{"compound": "tetragonal CrTm4Si", "space_group": "No. 124", "method": "PBE", "lattice constant a [Å]": 7.127, "lattice constant c [Å]": 5.778}
{"compound": "CuAu-I-type Ga2AsSb", "system": "-2.4% biaxial strain in the (001) plane", "method": "r2SCAN", "lattice constant a [Å]": 4.075, "lattice constant c [Å]": 6.021, "density [g/cm³]": 5.583, "mean distance to the nearest neighbour [Å]": 2.504, "shortest distance from Ga to its first shell of neighbours [Å]": 2.473, "longest distance from Ga to its first shell of neighbours [Å]": 2.597}
{"compound": "cubic LaTiO3", "space_group": "Pm-3m", "method": "PBE", "lattice constant a [Å]": 3.955, "density [g/cm³]": 6.300, "mean distance to the nearest neighbour [Å]": 2.141, "measured": "a = 3.92 Å (diffraction)"}
{"compound": "rhombohedral GeSi4C5", "space_group": "No. 160", "method": "rev-vdW-DF2", "lattice constant a [Å]": 2.714, "lattice constant c [Å]": 50.95, "density [g/cm³]": 3.756, "mean distance to the nearest neighbour [Å]": 1.893}